DFT results

* dhcp Al: EAM (force field) volume 16.8 A^3/atom; vs measured: Al (Fm-3m): volume 16.60 Å³/atom (diffraction)
* B3 BeS: LAK volume 14.6 A^3/atom
* Nb5O15Ta (#1): MACE-MPA-0 (machine-learned potential) volume 13.5 A^3/atom
* MoNbS4 (#8): PBE+D3(BJ) volume 17.7 A^3/atom
* Cl6CsGe2Rb (#6): PBEsol volume 31.2 A^3/atom
* Cd5S3Se2 (#8): PBE volume 27.4 A^3/atom
* AsCdIZn (#160): PET-MAD-S 1.6 (machine-learned potential) volume 30.9 A^3/atom
* As2CaCo2 (#139): PBEsol volume 15.8 A^3/atom